## Ga2O(CN2)2 (Cm)
r2SCAN+rVV10 results
net magnetic moment μ: 0.00 μ_B/atom

## La12Cu5AlSi3Se12S16 (P1)
rev-vdW-DF2 results
formation enthalpy: -1.61 eV per atom

## CaSeO4 (P2/c)
r²SCAN results
computed electronic band gap: 2.17 eV

## Sr5Sn2Ge (I4/m)
r²SCAN results
net magnetic moment μ: 0.12 μ_B/atom

## Ca3IrO6 (R-3)
r²SCAN results
net magnetic moment μ: 0.00 μ_B/atom

## beta-Mg3As2
r2SCAN+rVV10 results
mass density: 3.52 g/cc
formation energy with respect to competing phases: 20 meV per atom
cohesive energy (E_coh): 3.07 eV per atom
expt.: Mg3As2 (Mn2O3 type, Ia-3): density 3.148 g/cm³

## orthorhombic SnWO4
r2SCANh results
computed E_g^dir: 2.21 eV
mass density: 7.40 g/cc
expt.: SnWO4 (β, P213): optical gap 2.91 eV (powder, microcubes)

## CsCl-type CoGa
r²SCAN results
mean atomic volume: 11.7 Å3/atom
expt.: volume 11.98 Å³/atom (diffraction)

## MgBeB4C4(401) surface (Cm)
r2SCAN+rVV10 results
remark: may be polar
surface energy per unit area: 2.20 J m⁻²

## Y2Cr3Ge (C2)
r²SCAN results
mass density: 5.63 g/cc
formation energy with respect to competing phases: 279 meV per atom
cohesive energy (E_coh): 3.90 eV per atom
DOS(E_F): 0.72 per eV per atom

## CaCdVO3Te (P2_1)
r²SCAN results
computed E_g^dir: 0.81 eV

## CrZn3P4 (P1)
r2SCAN+rVV10 results
remark: the magnetic order is undecided
maximum on-site magnetic moment: 2.70 μB
μ_0M: 0.07 T
magnitude of the spin polarization at the Fermi level: 24 %
lowest energy among non-FM spin configurations, referenced to FM: -83 meV per magnetic atom